DFT results

Compound, Space group, Functional, Remark, Theoretical energy band gap [eV], measured
orthorhombic In18MoN20, "Pmn21, no. 31", HSE06 hybrid DFT, -, 1.0, -
tetragonal CsRbTaVN4, "I-4, no. 82", HSE06 hybrid DFT, -, 2.1, -
SnGeTe2, R3m, HSE06 hybrid DFT, -, 0.6, -
rhombohedral SmZnAsO, "R-3m, no. 166", HSE06 hybrid DFT, 4f levels left out, 1.6, SmZnAsO (P4/nmm): band gap = 1.9 eV (optical)
triclinic Sc11V4O25, "P1, no. 1", r2SCAN+U, -, 1.1, -
Pb15Zr16TeO48, Cm, HSE06 hybrid DFT, -, 2.3, -
trigonal Mg2CdO3, "P-3m1, no. 164", HSE06 hybrid DFT, -, 3.7, -
tetragonal Ag2MgSiSe4, "I-4, no. 82", HSE06 hybrid DFT, -, 2.2, -
monoclinic ZnBe3Se4, "Pm, no. 6", HSE06 hybrid DFT, -, 3.6, -
cubic Y3ScO6, "Ia-3, no. 206", r2SCAN meta-GGA, -, 4.3, -
hexagonal LiBa2BiTe, "P63/mmc, no. 194", HSE06 hybrid DFT, -, 1.3, -
orthorhombic Li3AlAs2, "Cmce, no. 64", r2SCAN meta-GGA, -, 1.7, -
Zr3MoSi4O16, Pmm2, HSE06 hybrid DFT, -, 2.4, -
monoclinic Pd5Te, "C2/m, no. 12", r2SCAN meta-GGA, -, 0.0, "Pd5Te (phase not stated): band gap = 0 eV (a metal, no gap)"
cubic In3GaSnSe3S, "Pa-3, no. 205", HSE06 hybrid DFT, -, 2.0, -
orthorhombic ZnO, "Pbca, no. 61", HSE06 hybrid DFT, -, 2.5, "ZnO (wurtzite, P63mc): band gap = 3.2 eV"